Simulation summary

Within LDA (VWN), a (001) slab of zirconium chromium boride ZrCrB (No. 129) (13.4 Å film) (remark: doubtful: it includes the strain energy of another functional's geometry) is found to have a surface energy per unit area of 2.07 J/m2.
Within DFT-r2SCAN, Si substituting for Al in TiAuAl (I4mm) (1 in 9) is found to have an energy of substitution of 0.43 eV.
γ2-Mn5Al8 (No. 160) was studied in WC, where its electronic DOS in a window of about ±0.4 eV centered on the Fermi energy equals 0.763 states/eV per atom, its near-E_F spin polarization equals -8.76 % and its largest atomic spin magnetic moment equals 2.558 μ_B.
Within r²SCAN+SOC, Mg2Hf2Pt3 intermetallic (No. 160) is found to have an electronic DOS in a window of about ±0.4 eV centered on the Fermi energy of 0.295 states/eV per atom.
Within DFT-HSE06, an In-for-Sn substitution in YZnSn intermetallic (No. 194) (1 in 12) is found to have an electronic DOS in a window of about ±0.4 eV centered on the Fermi energy of 0.137 states/eV per atom.
When ZrCd3 (P4/mmm) is measured, the volume is 20.99 Å³/atom (diffraction). Within SevenNet-0 (machine-learned potential), ZrCd3 (Pm-3m) is found to have an average volume per atom of 21.8 A^3/atom.
Within DFT-HSE06, Ti6Rh7Al16 intermetallic (No. 225) (remark: doubtful: it includes the strain energy of another functional's geometry) is found to have an E_form of -0.89 eV atom⁻¹.
Within DFT-PBEsol, Co5Pd3 intermetallic (No. 38) is found to have an electronic DOS in a window of about ±0.4 eV centered on the Fermi energy of 0.981 states/eV per atom, a near-E_F spin polarization of -69.47 %, a largest atomic spin magnetic moment of 1.839 μ_B and a mixing energy relative to Co and Pd in the P63/mmc structure of 54.45 meV per atom.
Within HSEsol, a Cr-for-Ge substitution in dinickel germanide (No. 194) (16.7% Cr) is found to have a near-E_F spin polarization of 0.89 % and a largest atomic spin magnetic moment of 3.291 μ_B.
A (10-10) slab of tristrontium diphosphide (No. 164) (17.6 Å film) was studied in DFT-HSE06, where its EA equals 3.24 eV.
Within r²SCAN+SOC, a (10-10) slab of scandium tungsten antimonide Sc6WSb2 (No. 189) (13.1 Å film) (remark: doubtful: it includes the strain energy of another functional's geometry) is found to have a surface energy per unit area of 1.03 J/m2.
A (110) slab of TiPt2Al intermetallic (No. 123) (4.0 Å film) was studied in EAM (force field), where its surface energy per unit area equals 1.78 J/m2.
Within DFT-HSE06, neutral Pb on the Te site in lead telluride PbTe2 (No. 205) (24-atom cell, Pb-rich) (remark: doubtful: it includes the strain energy of another functional's geometry) is found to have a formation enthalpy of 0.77 eV.
A neutral Cu-site vacancy (site 1 of 2) in Ti2RhPtCu2Al2 (No. 115) (32-atom cell, from the pure elements) was studied in DFT-PBEsol, where its formation enthalpy equals 0.52 eV.
Within WC, a Zr-for-La substitution in barium lanthanum aluminum sulfide BaLaAlS4 (No. 11) (1 in 4) (remark: doubtful: the moment doesn't fit the electron count, so bands are partly filled on this k-mesh) is found to have a calculated largest energy gap near the Fermi level of 1.335 eV and a calculated HOMO-LUMO gap of 0.000 eV.
A sheet of PdP2S6 (No. 5) (1 layer) was studied in DFT-r2SCAN, where its direction-averaged hole mass m_h (harmonic mean) equals 0.636 m₀.
Ti2Ir2NiCuGa2 (No. 115) was studied in GAM, where its electronic DOS in a window of about ±0.4 eV centered on the Fermi energy equals 0.756 states/eV per atom.
Within DFT-PBEsol, a neutral W-site vacancy (site 1 of 8) in W11Mo5 intermetallic (No. 6) (32-atom cell) is found to have an electronic DOS in a window of about ±0.4 eV centered on the Fermi energy of 0.516 states/eV per atom.
Sn substituting for Te in stannite Cu2HgSiTe4 (I-42m) (1 in 16) was studied in WC (remark: doubtful: it includes the strain energy of another functional's geometry), where its energy of substitution equals 1.26 eV.
TaTi3V6Cu2 intermetallic (No. 160) was studied in PET-OMAD-S (machine-learned potential), where its transverse acoustic velocity v_T in polycrystalline form equals 2.796 km/s and its Debye temperature from elastic constants equals 387.2 K.
Ta6Ag3Au intermetallic (No. 38) was studied in SevenNet-l3i5 (machine-learned potential), where its isotropic shear modulus μ (Hill approximation) equals 38.31 GPa, its Hill-averaged Young's modulus equals 105.5 GPa, its highest zone-center phonon frequency of the computed cell equals 167.2 cm-1, its alloy formation enthalpy from the I4/mmm parent compounds Ta3Ag2 and Ta3Au2 equals -8.302 meV per atom, its Poisson's ratio from the Hill-averaged bulk and shear moduli equals 0.377 and its longitudinal acoustic velocity (polycrystalline average) equals 3.647 km/s.
The (010) surface of Bi2O3 (Pbcn) (5.2 Å film) was studied in DFT-r2SCAN, where its EA equals 1.86 eV.
Within DFT-PBEsol, a neutral Co vacancy in Fe5Co (P4/mmm) (24-atom cell) is found to have an electronic DOS in a window of about ±0.4 eV centered on the Fermi energy of 0.916 states/eV per atom, a near-E_F spin polarization of 11.32 %, a M_tot per cell of 51.17 μ_B and a largest atomic spin magnetic moment of 2.553 μ_B.
Within DFT-HSE06, the (100) surface of ScPtIn2 (I4/mmm) (11.2 Å film) (remark: doubtful: it includes the strain energy of another functional's geometry) is found to have a surface energy per unit area of 0.96 J/m2.